First-principles data

crystal & space group & theory & theoretical direct band gap [eV] & theoretical electronic band gap E$_g$ with SOC included [eV] & lab value \\
\hline
half-Heusler ScNiSb & F-43m & HSE & 1.57 & 0.36 & band gap 0.38 eV (Arrhenius fit of resistivity) \\